Computed values

Q: What does DFT (r2SCAN) give for Y₃InTe₂ (Immm)?
A: The ΔEf is -1.3 eV atom⁻¹.

Task: estimate the hybrid DFT (HSE06) result for Zn₄Te₃S (P4̄3m).
Answer: lattice thermal conductivity along the a axis at room temperature from the Boltzmann transport equation with HSE06 10.11 W/m·K, BTE-calculated LTC along the b axis at room temperature using HSE06 10.11 W/m·K, lattice thermal conductivity along the c axis at room temperature (BTE, HSE06) 10.11 W/m·K, MFP below which phonons contribute 50% of κ_lat at room temperature (HSE06, BTE) 151.7 nm, average isotopically pure lattice thermal conductivity at room temperature (BTE, HSE06) 10.46 W/m·K and relative contribution of four-phonon processes to the scattering of heat-carrying modes at room temperature, from the Boltzmann transport equation with HSE06 15.7 %

Task: estimate the DFT (r2SCAN) result for an InSiS₃(0001) slab (P3̄1m).
Answer: surface energy 0.0 J m-2

Q: What does PBE0 give for B2 MgO (remark: without LO-TO splitting)?
A: The maximum zone-center phonon frequency (no LO-TO splitting) is 122 cm⁻¹.
When MgO (rocksalt, Fm-3m) is measured, the highest zone-centre phonon is 396 cm⁻¹ (single crystal, 300 K, infrared spectroscopic ellipsometry).

Q: What does isotropic Eliashberg theory in PBEsol give for Ti₃GeN₂ (P6₃/mmc)?
A: The superconducting transition temperature from isotropic Eliashberg theory is 1.5 K.

Task: estimate the DFT (r2SCAN) result for Ta₃SiC (Cmcm).
Answer: bulk modulus 256 GPa

Q: What does PBEsol, with the gap widened to HSE06's give for CuAu-ordered GaAlAs₂ (P4̄m2) (carriers: both)?
A: The electronic dielectric constant with a scissor shift to the HSE06 band gap is 9.5 and the static dielectric constant with the band gap corrected to the HSE06 value is 11.5.

Q: What does DFT (r2SCAN) give for Ca₂LaN₂ (R3̄m)?
A: The average volume per atom is 22 Å³ per atom.

Q: What does DFT (r2SCAN) give for Sr₃Ga₄O₉ (P1̄)?
A: The crystallographic density Dx is 4.70 g cm⁻³, the energy relative to competing phases is -9 meV/atom and the atomization energy per atom is 5.19 eV atom⁻¹.

Task: estimate the DFT (r2SCAN) result for Hf₄NiP (I422).
Answer: average volume per atom 18 Å³ per atom

Task: estimate the DFT-PBEsol result for Ba2NbO4 (I4/mmm).
Answer: rigidity modulus 56 GPa and Young's modulus of elasticity 145 GPa

Q: What does strained cells' levels (r2SCAN, without spin-orbit coupling) give for Mg2CdZn2Te5 (C2) (temperature: 900, bands: hse06, carriers: holes, doping: 19)?
A: The hole deformation potential is 1.3 eV.

Q: What does r2SCAN+rVV10 give for Li₅YS₄ (Immm)?
A: The ΔEf is -1.7 eV atom⁻¹.

Q: What does r2SCANh give for BiScO4 (P2/c)?
A: The εs is 16.

Q: What does r2SCAN+D4 give for GeS (Cmcm)?
A: The maximum directional lattice thermal conductivity at room temperature from the Boltzmann transport equation with r2SCAN is 14.54 W/m·K and the relative increase in κph at room temperature with all elements monoisotopic (r²SCAN including dispersion forces) is 4.25 %.

Q: What does r2SCAN+rVV10 give for ScInTe₃ (R3m) (temperature: 300, grain: 20)?
A: The maximum directional lattice thermal conductivity at room temperature from the Boltzmann transport equation with r2SCAN is 5.84 W/m·K, the κL (avg., isotopically pure, 300 K, r2SCAN-BTE) is 4.45 W/m·K, the four-phonon contribution to the total scattering rate of heat-carrying phonons at room temperature (BTE, r2SCAN) is 12.0 %, the thermal-conductivity-weighted median phonon mean free path at room temperature from r2SCAN BTE calculations is 41.9 nm, the κL along a at room temperature (BTE, r2SCAN) is 5.84 W/m·K and the lattice thermal conductivity along the b axis at room temperature (BTE, r2SCAN) is 5.84 W/m·K.